- Cu₃Se₂TaTe₂ (P3m1, No. 156): HSE06+D3 calculated bandgap energy 0.00 eV
- Sr4Al5 (P-3m1): r2SCAN formation energy from the elements -0.25 eV atom⁻¹
- SbTc₂Zr (Fm3̄m, No. 225), (110)-oriented surface: RPBE (remark: on (110), nearest to Zr) dissociative chemisorption energy of N₂ with fragments on neighbouring sites at the RPBE level -0.44 eV
- PaC (Cmcm): r²SCAN+rVV10 formation energy from the elements -0.26 eV atom⁻¹
- aluminum-doped 4H-SiC with a doping concentration of 10^20.26 cm⁻³, annealed at 1200 °C after growth at 1700 °C, an anion share of 1 and a hydrogen pressure of 10^−1 bar: VASP (PBEsol with hybrid band edges) (remark: hydrogen from H2 or its compound with the anion, whichever gives it the lower chemical potential; in holes, at the solubility limit) log10 of the doping limit in cm⁻³ 17.19
- HfO2: polar orthorhombic HfO2 with 1 N and 3 H added, and 1 O removed, in charge state −1, structure b39e99: our DFT code (PBEsol) energy relative to the initial configuration -0.99 eV
- ThCr2Si2-type Co₂S₂Tl (I4/mmm, No. 139): r2SCAN formation energy from the elements -0.38 eV atom⁻¹
- +1 charge state of ClV with three tin atoms in back positions in 3C-SiC strained by (+0.4, −2, −2)%: r²SCAN energies of spin-polarised determinants ES − ET 0.073 eV
- CuPS₄Zr₃ (P2/m, No. 10): r2SCAN ρ_calc 4.60 g cm⁻³, E_hull (compound itself excluded from the hull) 58 meV per atom, crystal binding energy relative to isolated atoms 5.51 eV atom⁻¹, Fermi-level density of states 0.44 per eV per atom
- AlCaInTe₄ (P4/nbm, No. 125): r²SCAN+rVV10 net magnetization 0.00 μB/atom
- melilite-type Ba₂Ge₂O₇Zn: a hybrid's calculation of manganese's light (HSE06 ΔSCF on r²SCAN+U's structure, scaled to measurement) luminescence energy of divalent manganese 2.30 eV
- CsPt2Ga (R-3m), (0001) surface, another cut: PBE surface energy γ 0.46 J m-2
- BrClHf (P3̄m1, No. 164): DD-RSH-CAM with spin-orbit coupling calculated DD-RSH-CAM minimum direct gap minus fundamental gap 0.96 eV
- rock-salt SeZr (Fm3̄m, No. 225), (311)-oriented surface: r2SCAN surface energy γ 0.10 J m-2
- CsCu₂P (I4₁/amd, No. 141): a learned potential, on a structure that the potential relaxed and DFT didn't volume of the MLFF-optimized structure without DFT optimization 29.97 Å³/atom, energy of formation ΔEf from a machine-learned interatomic potential at the geometry optimized with that potential rather than DFT -0.193 eV atom⁻¹, ΔE_MLIP vs. competing phases (MLIP-relaxed, not DFT-relaxed) 97 meV per atom
- NiPSc (Pnma, No. 62), (210)-oriented surface: PET-MAD ΔE_ads of undissociated CH₄ (relaxed and computed with an ML potential) -0.34 eV, MLIP energy of adjacent coadsorbed CH₄ fragments (MLIP-relaxed structures) 0.15 eV
- GaSe grown in a hydrogen ambient (10^−2 bar, 850 °C, anion share 1) with P at a doping level of 10^20.5 cm⁻³ and given a post-growth anneal at 500 °C: VASP (PBEsol with hybrid band edges) log10 hole carrier concentration (cm-3) 18.78, base-10 logarithm of the compensating charge per cubic centimeter 18.96, μ − μ_sat 0.755 eV
- BrCa₂FeO₃ (P4/nmm, No. 129): r²SCAN+U+rVV10 net magnetization 0.00 μB/atom
- BIr₆SiSn₅ (P6̄2m, No. 189): r2SCAN ρ_calc 13.15 g cm⁻³, crystal binding energy relative to isolated atoms 5.64 eV atom⁻¹, Fermi-level density of states 0.269 per eV per atom
- beta-Li₃N: r2SCAN calculated direct band gap 2.77 eV
- HfO₆Rb₂Te (Fm3̄m, No. 225): mBJ calculated offset of the smallest direct gap above Eg from the modified Becke–Johnson (mBJ) potential 0.03 eV
- Al₃₃Ga₁₃B₂N₄₈ doped with carbon and strained to −2%: HSE (32% exact exchange) with Kumagai-Oba charge correction depth of the (+/−) level 1.03 eV, vertical ionization energy of the defect 2.65 eV
- NaCl-type CaTe: r²SCAN+rVV10 formation energy from the elements -1.93 eV atom⁻¹; vs lab value: formation enthalpy -272.1 kJ/mol, or -1.41 eV/atom
- PbMgZrF8 (C2/c): HSE06 calculated bandgap energy 7.10 eV